Simulation summary

Q: What does r²SCAN give for ZnMn2C in P63/mmc?
A: The bulk elastic modulus is 141 GPa.

Task: estimate the r²SCAN result for Ta3InN4 in Pm-3m.
Answer: magnetic moment 0.0 μ_B/atom

Task: estimate the r2SCANh result for Mg3BaGeN4 in Cm.
Answer: cell volume per atom 14 Å³/atom

Task: estimate the r2SCAN, from the optical spectrum result for Ga3CuDy in I-4m2.
Answer: free-carrier plasma frequency ωp 4.57 eV

Task: estimate the HSE result for IrPr4LiO8 in Cmmm (remark: 4f levels left out).
Answer: computed Eg (direct) 1.65 eV

Task: estimate the r²SCAN result for a (110)-oriented surface of Cu3Dy3Sb4 in I-43d.
Answer: surface energy per unit area 1.1 J/m^2

Task: estimate the HSE result for Hf3SiO8 in C2.
Answer: computed Eg (direct) 6.53 eV, ρ_calc 9.06 g/cm³ and energy relative to the most stable decomposition products 65 meV per atom

Q: What does r²SCAN give for AgAsO3 in R-3?
A: The ρ_calc is 6.43 g/cm³, the energy relative to the most stable decomposition products is -19 meV per atom and the cohesion energy is 3.84 eV/atom.

Task: estimate the r2SCAN+rVV10 result for gamma-CuI.
Answer: bulk elastic modulus 47 GPa
In experiments on it, the bulk modulus is 36.6 GPa (powder, high-pressure neutron diffraction).

Task: estimate the r²SCAN result for Rb2SiS3 in C2/m.
Answer: lattice thermal conductivity along the most conductive direction at 300 K (BTE, r2SCAN) 0.74 W m⁻¹ K⁻¹ and increase in κL from natural abundance to isotopically pure at 300 K in r2SCAN 1.34 %

Q: What does r²SCAN give for the (10-14) surface of Ti3PtN in R-3c?
A: The surface energy per unit area is 2.3 J/m^2.

Q: What does r²SCAN give for Zr4SiN2 in Cmcm?
A: The phonon contribution to the resistivity at T = 300 K along the best-conducting axis is 45.02 μΩ·cm.

Q: What does Boltzmann equation in the hybrid HSE06 give for SnGeSi2 in I-42d?
A: The off-diagonal share of the lattice thermal conductivity at 300 K in an HSE06 BTE calculation is 0.00 %, the HSE06 Boltzmann-transport lattice thermal conductivity anisotropy (highest/lowest direction) at 300 K is 1.12, the lowest directional lattice thermal conductivity at 300 K from the Boltzmann transport equation with HSE06 is 52.85 W m⁻¹ K⁻¹, the average fractional linewidth Γ/ω at T = 300 K from the HSE06 phonon BTE is 0.20 % and the orientation-averaged phonon thermal conductivity at 300 K calculated with the HSE06 hybrid functional is 57.1 W m⁻¹ K⁻¹.

Task: estimate the r²SCAN result for Al5ZnO8 in F-43m.
Answer: ρ_calc 4.07 g/cm³, energy relative to the most stable decomposition products 249 meV per atom, cohesion energy 5.85 eV/atom and electronic density of states at the Fermi level N(EF) 0.09 per eV per atom

Q: What does r²SCAN give for sudburyite (PdSb)?
A: The cell volume per atom is 21 Å³/atom.
Experiment gives it a volume of 20.10 Å³/atom (diffraction).

Task: estimate the r²SCAN result for TiSc2O5 in Amm2.
Answer: ion-clamped dielectric constant (r²SCAN) 4.40